Simulation summary

| crystal | symmetry | case | functional | remark | computed band gap [eV] | experimental value |
|---|---|---|---|---|---|---|
| 1T-tantalum diselenide | No. 164 | biaxially strained by -1% in the (0001) plane | rev-vdW-DF2 | - | 0.00 | unstrained TaSe2 (P63/mmc): band gap 0 eV (a metal, no gap) |
| Zr2GeSiS2 | P-4m2 | -1.6% biaxial strain in the (001) plane | BLYP | - | 0.00 | - |
| W<sub>2</sub>MoN<sub>3</sub> | No. 156 | biaxially strained by +1% in the (0001) plane | PBE | - | 0.00 | - |
| antiperovskite Ca3SnO | Pm-3m | - | HSE06 | - | 0.47 | - |
| Cd<sub>2</sub>PbSe<sub>3</sub> | No. 119 | - | HSE06 | - | 1.60 | - |
| WTiSSe<sub>3</sub> | No. 156 | (0001) biaxial strain, ε<sub>∥</sub> = +3%, ε<sub>⊥</sub> = 0 | GFN1-xTB (tight binding) | - | 0.00 | - |
| W<sub>2</sub>TiGeSi<sub>5</sub> | No. 107 | - | PBE | - | 0.00 | - |
| TiTaC<sub>2</sub> | No. 166 | at the lattice parameters of HfTaC<sub>2</sub> | revPBE | - | 0.00 | - |
| arsenic telluride | - | 2D sheet | PBE | - | 0.65 | - |
| ScTa | No. 59 | - | revPBE | - | 0.00 | - |
| ordered Zr<sub>0.5</sub>Ti<sub>0.5</sub>O<sub>2</sub> | No. 8 | uniaxial strain ε = -0.8% along [010] | PBEsol | - | 3.13 | unstrained Zr0.5Ti0.5O2 (alloy, Pbcn): band gap 3.65 eV (diffuse reflectance at room temperature) |
| h-ScN | P63/mmc | - | r²SCAN | - | 0.81 | ScN (Fm-3m): band gap 0.9 eV |
| B<sub>2</sub>NP | No. 166 | - | PBE | - | 0.00 | - |
| NbTi | No. 221 | at the lattice parameters of NbRu | SCAN | - | 0.00 | - |
| Li<sub>8</sub>HfO<sub>6</sub> | No. 148 | biaxially strained by -1% in the (0001) plane | PBEsol | - | 5.35 | - |
| HfZr<sub>2</sub>Se<sub>6</sub> | No. 12 | uniaxial strain ε = +1.6% along [100] | PBE+D3(BJ) | doubtful: the gap is so narrow that the bands may be crossed or inverted | 0.08 | - |
| In<sub>3</sub>Ga<sub>2</sub>AlN<sub>6</sub> | No. 156 | uniaxial strain ε = +3% along [11-20] | PBE | - | 0.24 | - |
| ordered Ga<sub>0.5</sub>Al<sub>0.5</sub>N | No. 156 | (0001) biaxial strain, ε<sub>∥</sub> = +2.25%, ε<sub>⊥</sub> = 0 | GW (G₀W₀@PBE) | - | 3.49 | - |
| Hf<sub>2</sub>Zr<sub>3</sub>CN<sub>4</sub> | No. 107 | uniaxial strain ε = +2% along [110] | PBE | - | 0.00 | - |
| Ta2SbVO10 | Pm | - | LDA | - | 0.84 | - |
| ScNbSi2 | Amm2 | on the lattice of ScNbGe2 | PBE | - | 0.00 | - |
| Sr<sub>2</sub>InTaO<sub>6</sub> | No. 12 | (100) biaxial strain, ε<sub>∥</sub> = +3%, ε<sub>⊥</sub> = 0 | HSE06@PBE | - | 5.09 | unstrained Sr2InTaO6 (P21/c): band gap 3.84 eV (powder, diffuse reflectance) |
| ordered RbBa<sub>1.5</sub>Sr<sub>1.5</sub> | No. 160 | - | r²SCAN | - | 0.00 | - |
| NaTaN<sub>2</sub> | No. 166 | biaxially strained by +1.5% in the (0001) plane | HSE06@PBE | - | 2.45 | - |